## monoclinic cesium scandium aluminum sulfide Cs2ScAlS4 (C2)
HSE06 hybrid DFT results
volume: 34 A^3/atom

## monoclinic potassium cobalt fluoride KCoF4 (Cm)
r2SCAN meta-GGA results
volume: 14 A^3/atom

## Zr2Ta6C7 (Fm-3m)
r2SCAN meta-GGA results
volume: 12 A^3/atom

## tetragonal La-Pt compound LaPt2 (I41/amd)
r2SCAN meta-GGA results
volume: 23 A^3/atom
expt.: LaPt2 (Fd-3m): volume = 19.63 Å³/atom (diffraction)